Formula & Symmetry & Functional & Volume [Å³/atom] & lab value \\
\hline
wurtzite LiBr & P63mc & GGA-PBEsol & 24 & LiBr (Fm-3m): volume 20.81 Å³/atom (diffraction) \\